Computed values

At the MACE-MPA-0 (machine-learned potential) level, Ti7Sn [I4/mmm] (on the lattice of V7Sn) shows an isotropic shear modulus μ (Hill approximation) of 48.97 GPa, a Young's modulus E in the Hill approximation of 137.1 GPa, a second-order elastic constant C11 of 302.6 GPa, a second-order elastic constant C12 of 177.5 GPa, a second-order elastic constant C13 of 212.5 GPa and a second-order elastic constant C33 of 249.6 GPa.

According to r²SCAN+D3(BJ), C16H30Si2 [P-1, #2] has a b-axis lattice constant of 8.803 Å, a crystallographic density D_x of 1.071 g/cc, a mean nearest-neighbor separation of 1.151 Å, a minimum distance from Si to its nearest neighbors of 1.869 Å and a first-shell Si bond distance (max.) of 1.889 Å. In the lab, C16H30Si2 (P-1) shows a = 6.363, b = 8.963, c = 9.157 Å (single crystal, 178 K, single-crystal X-ray diffraction, on the paper's own axes).